Simulation summary

InBN$_{2}$ in #156 by DFT-PBE → volume 10.7 Å³ per atom
Y6AlC2Pb in P4/mmm, -2% biaxial strain in the (001) plane by DFT-PBE (remark: doubtful: it includes the strain energy of another functional's geometry) → energy relative to the unstrained cell 38.01 meV/atom
SnSiNSb in #156, at 2 GPa by DFT-r2SCAN → calculated band gap 0.00 eV
Zr$_{2}$SrCaO$_{6}$ in #65 by rigid-ion Morse (force field) → bulk modulus 170 GPa
alpha-Si$_{3}$N$_{4}$ in #159, -1.2% uniaxial strain along [0001] by DFT (LDA) → electron effective mass 0.68 electron masses; vs lab value: Si3N4 (amorphous): electron mass = 0.5 m_e (film, approximate value)
CsSr2AsI2 in P-6m2 by DFT-r2SCAN (remark: doubtful: it includes the strain energy of another functional's geometry) → formation energy -1.68 eV per atom
MnCuSb in #119, +0.75% biaxial strain in the (110) plane by MACE-MPA-0 (machine-learned potential) → energy relative to the unstrained cell 0.582 meV/atom, mean in-plane stress, positive in tension 0.651 GPa
Al$_{2}$NiRu in #123, +3% biaxial strain in the (001) plane by DFT-r2SCAN → volume 13.1 Å³ per atom
AlZn$_{2}$Cu$_{3}$ in #123 by PET-OMat-S (machine-learned potential) → volume 13.0 Å³ per atom
α-cristobalite SiO$_{2}$, -0.75% biaxial strain in the (001) plane by DFT-PBEsol → mean electronic relative permittivity 2.277, long-wavelength refractive index (mean over directions) 1.509, birefringence (extraordinary less ordinary index) -0.003; vs lab value: unstrained SiO2 (P41212): electronic permittivity = 2.21 (in the basal plane); unstrained SiO2 (low-cristobalite, P41212): refractive index = 1.487 (at 589 nm, 298 K, synthetic, mean index, white light, immersion); unstrained SiO2 (β-cristobalite (low), P41212): size of the birefringence = 0.003 (at 589 nm)
ZnCdLi$_{2}$F$_{6}$ in #146, -1% biaxial strain in the (11-20) plane by DFT-PBEsol → lattice constant c 13.94 Å, density 4.618 g/cm³, mean distance to the nearest neighbour 1.965 Å, shortest distance from Li to its first shell of neighbours 1.914 Å, longest distance from Li to its first shell of neighbours 2.190 Å, strain normal to the (11-20) plane 0.902 %
InSe, two-dimensional structure by WC → calculated band gap 1.34 eV